FePO4 [Cmcm, no. 63], spins ferromagnetic
functional: DFT (LDA)
formation energy: -2.05 eV atom⁻¹
experimental value: FePO4 (heterosite, Pnma): formation enthalpy = -299.6 kcal/mol

PtSi [P6_3mc, no. 186]
functional: SCAN
remark: doubtful: it includes the strain energy of another functional's geometry
formation energy: -0.50 eV atom⁻¹
experimental value: PtSi (Pnma): formation enthalpy = -120 kJ/mol (298.15 K)

Gd2Ir3Si5 [Ibam]
functional: PBE+U
formation energy: -0.96 eV atom⁻¹

AuGaF4 [Cmmm]
functional: PBE+D3(BJ)
formation energy: -1.71 eV atom⁻¹

MgPbS2 [P4/mmm, no. 123]
functional: PET-MAD-S 1.6 (machine-learned potential)
formation energy: -1.02 eV atom⁻¹

NaLiHgTe2 [P-4m2]
functional: PBE+D3(BJ)
remark: doubtful: it includes the strain energy of another functional's geometry
formation energy: -0.51 eV atom⁻¹

PbSi5Ge6 [P-4m2, no. 115]
functional: PET-OMAD-S (machine-learned potential)
formation energy: 0.09 eV atom⁻¹

SnO [Cmc2_1, no. 36]
functional: rev-vdW-DF2
formation energy: -1.33 eV atom⁻¹
experimental value: SnO (P4/nmm): formation enthalpy = -280.7 kJ/mol (298 K)

ordered InP0.375As0.625 [Pm, no. 6]
functional: DFT-r2SCAN
formation energy: -0.38 eV atom⁻¹

PdS [P6_3/mmc, no. 194]
functional: DFT-r2SCAN
formation energy: -0.26 eV atom⁻¹
experimental value: PdS (P42/m): formation enthalpy = -75 kJ/mol

AuInSn3 [Cc, no. 9]
functional: revPBE
remark: doubtful: it includes the strain energy of another functional's geometry
formation energy: -0.06 eV atom⁻¹

Ti3TaNb4Ru8 [P4mm, no. 99]
functional: PET-OMat-S (machine-learned potential)
formation energy: -0.41 eV atom⁻¹

ordered PbS0.5Se0.25Te0.25 [C2/m, no. 12]
functional: DFT-PBEsol
formation energy: -0.49 eV atom⁻¹

B3P2Sb [P3m1, no. 156]
functional: AM05
formation energy: -0.04 eV atom⁻¹

CdSc2S4 [Ama2, no. 40]
functional: DFT-PBE
remark: doubtful: it includes the strain energy of another functional's geometry
formation energy: -1.37 eV atom⁻¹

TiMoC [P3m1, no. 156]
functional: SevenNet-0 (machine-learned potential)
formation energy: -0.55 eV atom⁻¹